{"formula": "HfZrGeTiO8", "sg": "I-4, No. 82", "xc": "PBEsol", "density [g/cm³]": 6.862, "mean distance to the nearest neighbour [Å]": 1.867, "lattice constant a [Å]": 4.902, "lattice constant c [Å]": 10.44, "mean distance from the Ti site to its 4 nearest neighbours [Å]": 1.849}
{"formula": "YGa5N6", "sg": "P2/m, No. 10", "xc": "PBEsol", "density [g/cm³]": 7.024, "mean distance to the nearest neighbour [Å]": 2.094, "lattice constant a [Å]": 5.302, "lattice constant b [Å]": 3.098, "lattice constant c [Å]": 7.507, "β of the conventional cell [°]": 90.47}
{"formula": "Li3Ag", "sg": "Fm-3m, No. 225", "xc": "PBEsol", "density [g/cm³]": 3.305, "mean distance to the nearest neighbour [Å]": 2.759, "lattice constant a [Å]": 6.371, "mean distance from the Ag site to its 8 nearest neighbours [Å]": 2.759, "experiment": "a = 6.515 Å (X-ray powder diffraction)"}
{"formula": "LiAgTe", "sg": "F-43m, No. 216", "xc": "PBEsol", "density [g/cm³]": 5.859, "mean distance to the nearest neighbour [Å]": 2.815, "lattice constant a [Å]": 6.501, "mean distance from the Te site to its 8 nearest neighbours [Å]": 2.815}
{"formula": "HfZr2N3", "sg": "P2/m, No. 10", "xc": "PBE", "density [g/cm³]": 9.303, "mean distance to the nearest neighbour [Å]": 2.273, "lattice constant a [Å]": 5.606, "lattice constant b [Å]": 3.234, "lattice constant c [Å]": 7.933, "β of the conventional cell [°]": 90.01}
{"formula": "cesium magnesium iodide", "sg": "P6_3/mmc, No. 194", "xc": "PBE", "density [g/cm³]": 4.088, "mean distance to the nearest neighbour [Å]": 3.196, "lattice constant a [Å]": 8.413, "lattice constant c [Å]": 7.130, "mean distance from the Mg site to its 6 nearest neighbours [Å]": 2.943}
{"formula": "Mg3S2Se", "sg": "P3m1, No. 156", "xc": "PBE", "density [g/cm³]": 2.456, "mean distance to the nearest neighbour [Å]": 2.491, "lattice constant a [Å]": 4.102, "lattice constant c [Å]": 20.04, "mean distance from the Mg site to its 4 nearest neighbours [Å]": 2.511}
{"formula": "Sc2RuFeO6", "sg": "C2/m, No. 12", "xc": "r2SCAN", "density [g/cm³]": 4.773, "mean distance to the nearest neighbour [Å]": 1.956, "lattice constant a [Å]": 6.064, "lattice constant b [Å]": 5.107, "lattice constant c [Å]": 7.705, "β of the conventional cell [°]": 91.50}
{"formula": "Pt2Al3", "sg": "P6_3/mmc, No. 194", "xc": "PBE", "density [g/cm³]": 8.977, "mean distance to the nearest neighbour [Å]": 2.535, "lattice constant a [Å]": 3.967, "lattice constant c [Å]": 12.79, "mean distance from the Al site to its first shell of neighbours [Å]": 2.592, "experiment": "Pt2Al3 (phase not stated): density = 9.862 g/cm³ (phase stable below 1794 K, X-ray)"}
{"formula": "Ca2TiSnO6", "sg": "P4/mmm, No. 123", "xc": "r2SCAN", "density [g/cm³]": 4.635, "mean distance to the nearest neighbour [Å]": 2.101, "lattice constant a [Å]": 3.950, "lattice constant c [Å]": 7.869, "mean distance from the Ca site to its 12 nearest neighbours [Å]": 2.790}
{"formula": "ordered Ta0.25Nb0.75", "sg": "Pm-3n, No. 223", "xc": "PBEsol", "density [g/cm³]": 10.62, "mean distance to the nearest neighbour [Å]": 2.696, "lattice constant a [Å]": 5.238, "mean distance from the Nb site to its 14 nearest neighbours [Å]": 3.044}
{"formula": "α-aluminum arsenate", "xc": "PBE", "density [g/cm³]": 3.149, "mean distance to the nearest neighbour [Å]": 1.715, "lattice constant a [Å]": 5.141, "lattice constant c [Å]": 11.47, "mean distance from the As site to its 4 nearest neighbours [Å]": 1.706, "experiment": "density = 3.359 g/cm³ (trigonal), a = 5.027, c = 11.213 Å (293 K, X-ray diffraction)"}
{"formula": "Al2Ga2SbAs3", "sg": "Pm, No. 6", "xc": "PBEsol", "density [g/cm³]": 4.625, "mean distance to the nearest neighbour [Å]": 2.480, "lattice constant a [Å]": 5.784, "lattice constant b [Å]": 4.093, "lattice constant c [Å]": 8.188, "β of the conventional cell [°]": 90.08}
{"formula": "GeSiO4", "sg": "Ima2", "xc": "PBE", "density [g/cm³]": 2.175, "mean distance to the nearest neighbour [Å]": 1.660, "lattice constant a [Å]": 5.429, "lattice constant b [Å]": 9.212, "lattice constant c [Å]": 10.06, "mean distance from the Ge site to its 4 nearest neighbours [Å]": 1.743}
{"formula": "FeNiTe2", "sg": "P-3m1", "xc": "PBEsol", "density [g/cm³]": 8.954, "mean distance to the nearest neighbour [Å]": 2.579, "lattice constant a [Å]": 3.895, "lattice constant c [Å]": 5.219, "mean distance from the Fe site to its 8 nearest neighbours [Å]": 2.579}
{"formula": "ZrTa2C3", "sg": "C2/m", "xc": "PBE", "density [g/cm³]": 11.55, "mean distance to the nearest neighbour [Å]": 2.251, "lattice constant a [Å]": 5.562, "lattice constant b [Å]": 9.631, "lattice constant c [Å]": 5.572, "β of the conventional cell [°]": 109.5}